Computed values

According to MACE-MPA-0+D3(BJ) (machine-learned potential), tellurite (TeO2) (biaxially strained by -3% in the (001) plane) has a volume of 15.3 Å³/atom. In the lab, unstrained TeO2 (Pbca) shows a volume of 15.36 Å³/atom (diffraction).
According to GGA-PBEsol, ordered CuGa0.5Al0.5O2 (space group P-3m1) (biaxially strained by -0.8% in the (0001) plane) has a volume of 10.3 Å³/atom.
According to GGA-PBEsol, Y4Si5Ge3 (space group C2) has a volume of 19.6 Å³/atom.
At the MS0 level, K2CaSe2 (space group P-3m1) (biaxially strained by +1.6% in the (10-10) plane) shows a volume of 32.6 Å³/atom.
According to HSE, Rb2SbSeCl5 (space group I4mm) has a volume of 31.8 Å³/atom.
At the WC level, HgCd2S2Te (space group Cm) shows a volume of 27.3 Å³/atom.
At the GGA-PBEsol level, GaCoRuTa (space group F-43m) (biaxially strained by +1% in the (111) plane) shows a volume of 13.8 Å³/atom.
At the r²SCAN level, kesterite Cu2ZnGeS4 (space group I-4) shows a volume of 18.5 Å³/atom.
According to PET-OMAD-S (machine-learned potential), CdCN2 (space group I-42d) has a volume of 16.6 Å³/atom. In the lab, CdCN2 (R-3m) shows a volume of 13.10 Å³/atom (diffraction).
According to GFN1-xTB (tight binding), ordered Sn0.375Ge0.3125Si0.3125 (space group P3m1) (biaxially strained by +2% in the (0001) plane) has a volume of 27.1 Å³/atom.
According to GGA-PBEsol, LuVN2 (space group P63/mmc) has a volume of 10.4 Å³/atom.
According to DFT-LDA, 1T-ZrTe2 (space group P-3m1) has a volume of 27.7 Å³/atom.